First-principles data

CrTaMo2O10 [P2_1/m] was studied in r²SCAN+U, where its lead of parallel spins over the best other order equals -2 meV per magnetic atom. Within r2SCAN, HfTiC [F-43m] is found to have a density of 8.78 g/cm³, a cohesive energy of 6.95 eV/atom and a states at Fermi level of 0.339 per eV per atom. Within the study of doping limits (r²SCAN+rVV10, against HSE06's band edges), ZrGeTe4 [Cmc21] is found to have a n-type doping limit below the conduction-band bottom of -0.31 eV and a p-type doping limit above the valence-band top of -0.62 eV. PdSi9 [P-3m1] was studied in r2SCAN, where its surface energy of the lowest termination of the easiest face equals 1.13 J/m², its work function of the lowest termination of the easiest face equals 4.10 eV and its share of Pd in the easiest face as seen from above equals 73 %. CaRe9Ru50 [P-62m] was studied in PBEsol, where its shear modulus equals 202 GPa and its Young's modulus equals 506 GPa. Mn5Co6Al [Cmmm] was studied in r2SCAN, where its largest atomic moment equals 2.97 μB, its magnetisation equals 1.70 T, its size of the spin polarisation at Fermi level equals 94 % and its lead of parallel spins over the best other order equals 34 meV per magnetic atom. The (001) surface plane of RbLiO [P2_1/m] was studied in r2SCAN, where its semilocal electron affinity equals -0.47 eV and its semilocal ionisation energy equals 1.91 eV. Measurements on Sr2CoMoO6 (I4/m) find a formation enthalpy of -2.511 eV/atom (powder, 298.15 K, drop solution calorimetry). Within r²SCAN+U, Sr2CoMoO6 [C2/m] is found to have a formation energy of -2.50 eV per atom. Sc3ZrC2NH2 [R3m] was studied in r2SCAN, where its volume equals 11.4 Å³ per atom. In8W7Se15S7 [P-3] was studied in r2SCAN, where its density equals 6.26 g/cm³, its energy above competing phases equals 19 meV/atom and its cohesive energy equals 4.32 eV/atom. RuPt2 [P6_3/mmc] was studied in r²SCAN+rVV10, where its volume equals 14.6 Å³ per atom. Within r2SCAN, the (101) surface plane of InSe (indium monoselenide) [Pnnm] is found to have an ionization potential of 5.61 eV.